| formula | symmetry | case | method | remark | result | experiment |
|---|---|---|---|---|---|---|
| C15 LuIr$_2$ | - | - | DFT-r2SCAN | - | lattice constant a 7.469 Å | a = 7.453 Å (diffraction) |
| LiYF4 | I41/a | - | PBE0 | the highest of several in any direction | LO phonon at Γ 576 cm⁻¹ | - |
| K$_2$Te | Fm-3m | - | r2SCANh | - | calculated least direct gap 3.11 eV | - |
| alpha-Bi$_2$Te$_3$ | - | - | RPBE | it relaxed far from the starting structure | lattice constant a 4.486 Å; lattice constant c 39.211 Å | a = 4.38, c = 30.45 Å (tetradymite, 298 K) |
| HoNiSb | F-43m | - | AM05 | - | lattice constant a 6.237 Å | a = 6.29 Å (diffraction) |
| filled skutterudite EuRu$_4$Sb$_{12}$ | - | - | HSEsol | - | net moment 0.41 μB per atom | saturation moment per atom 0.4294 μB (1.8 K, magnetisation) |
| RbCu$_2$VS$_4$ | Ama2 | - | PBE+D3 | - | volume 21.9 Å³ per atom | volume 22.71 Å³/atom (293 K, diffraction) |
| cubic Cs$_2$SnBr$_6$ | - | - | optB86b-vdW | - | lattice constant a 10.798 Å | a = 10.826 Å (cubic vacancy-ordered perovskite, powder XRD) |
| euclase (BeAlSiO$_4$(OH)) | - | - | rVV10 | - | calculated band gap 5.19 eV | - |
| Cs$_2$HgSe$_2$ | Pbam | - | revPBE+D3 | - | calculated band gap 1.98 eV | optical gap 3.0 eV (at an unstated temperature, by diffuse reflectance, on a powder) |
| Ga4SnSe7 | Pc | - | r2SCAN+D3 | D3 may have made this false | lattice constant a 7.601 Å; lattice constant b 6.679 Å; lattice constant c 13.056 Å; cell angle β 106.57 degrees | a = 7.577, b = 6.666, c = 13.023 Å (293 K, X-ray diffraction, on the paper's own axes) |
| BiPS$_4$ | Ibca | - | rVV10 | - | volume 24.5 Å³ per atom | volume 24.13 Å³/atom (diffraction) |
| MgCu2-type CeAl$_2$ | - | - | rVV10 | - | volume 21.1 Å³ per atom | volume 21.74 Å³/atom (diffraction) |
| BaB$_6$ | Pm-3m | - | DFT (LDA) | - | isotropic shear modulus 141 GPa; isotropic Young's modulus 326 GPa; isotropic Poisson's ratio 0.158; elastic constant C11 416 GPa; elastic constant C12 30.7 GPa; elastic constant C13 30.7 GPa | Young's modulus 385 GPa (CaB6 type) |
| InPS$_4$ | I-4 | - | vdW-DF-cx | - | volume 23.8 Å³ per atom | volume 23.87 Å³/atom (diffraction) |
| spinel ZnCr$_2$Se$_4$ | - | geometry optimized with r2SCAN | PBE0 | - | calculated band gap 1.83 eV | optical gap 1.28 eV (spinel, absorption edge) |